First-principles data

compound & symmetry & system & method & remark & energy of formation [eV/atom] & lab value \\
\hline
CsGaTe2 & C2/c & - & PBE & - & -0.7 & - \\
monoclinic hafnium tantalum telluride HfTaTe$_4$ & P2/m, No. 10 & free-standing 2D crystal, 1 layer & r2SCAN+D3(BJ) & - & -0.6 & - \\
monoclinic titanium tungsten oxide TiWO$_4$ & Pc, No. 7 & - & PBEsol & - & -2.5 & - \\
cubic Ag$_8$S$_3$O & F$\bar{4}$3m, No. 216 & - & PBE+D3(BJ) & doubtful: it includes the strain energy of another functional's geometry & 0.0 & - \\
tetragonal scandium tantalum oxide ScTaO$_4$ & I$\bar{4}$m2, No. 119 & - & LAK & doubtful: it includes the strain energy of another functional's geometry & -3.6 & - \\
cubic ordered HfNiSi$_{0.25}$Ge$_{0.75}$ & P$\bar{4}$3m, No. 215 & - & PBE & - & -0.8 & - \\
YNbO4 & P2/c & - & SCAN & doubtful: it includes the strain energy of another functional's geometry & -3.4 & - \\
monoclinic CsRbSnBr$_3$I$_3$ & C2, No. 5 & - & PBE & doubtful: it includes the strain energy of another functional's geometry & -1.1 & - \\
monoclinic lithium aluminum gallium oxide Li$_3$Al$_2$GaO$_6$ & C2/m, No. 12 & - & revPBE & - & -2.3 & - \\
ZrPtSi2 & Pmc21 & - & r2SCAN & doubtful: it includes the strain energy of another functional's geometry & -0.6 & - \\
monoclinic Ti$_4$Ge$_2$Ni$_5$Si & C2, No. 5 & - & PBEsol & - & -0.4 & - \\
monoclinic tantalum molybdenum oxide TaMoO$_4$ & Pm, No. 6 & - & PBE & doubtful: it includes the strain energy of another functional's geometry & -2.1 & - \\
tetragonal ordered AgIn$_{0.5}$Al$_{0.5}$Se$_2$ & I$\bar{4}$, No. 82 & - & PBE+D3(BJ) & doubtful: it includes the strain energy of another functional's geometry & -0.5 & - \\
rhombohedral Sb$_2$SeTe$_2$ & R3m, No. 160 & free-standing 2D crystal, 1 layer & PBE+D3(BJ) & - & -0.1 & - \\
monoclinic ordered Sn$_{0.25}$Ge$_{0.5}$Si$_{0.25}$O$_2$ & Pm, No. 6 & - & PBEsol & - & -2.0 & - \\
zinc-blende AlP & - & - & r2SCAN+D3(BJ) & doubtful: it includes the strain energy of another functional's geometry & -0.7 & formation enthalpy -39.3 kcal/mol, or -0.852 eV/atom (298 K) \\
trigonal ordered Ge$_{0.5}$Si$_{0.5}$O$_2$ & P321, No. 150 & - & r2SCAN & - & -2.4 & - \\
orthorhombic FeSe$_2$ & - & - & SevenNet-l3i5 (machine-learned potential) & - & -0.4 & formation enthalpy -108.7 kJ/mol (powder, 298.15 K, assessed thermochemical data) \\
rhombohedral MnBi$_2$Se$_2$Te$_2$ & R3m, No. 160 & - & PBE+D3(BJ) & - & -0.3 & - \\
monoclinic rubidium indium bromide RbInBr$_4$ & P2$_1$/c, No. 14 & - & r2SCAN+D3(BJ) & doubtful: it includes the strain energy of another functional's geometry & -1.5 & - \\
monoclinic ordered Hf$_{0.5}$Zr$_{0.5}$TiNbN$_3$ & C2, No. 5 & - & PBEsol & - & -1.7 & - \\
rhombohedral NbSiC$_2$ & R3m, No. 160 & - & PBE & - & 0.1 & - \\
trigonal MnVBi$_2$ intermetallic & P$\bar{3}$m1, No. 164 & - & PET-OMat-S (machine-learned potential) & - & 0.3 & - \\
trigonal SnGe$_2$SeTe$_2$ & P3m1, No. 156 & - & LDA & - & -0.2 & - \\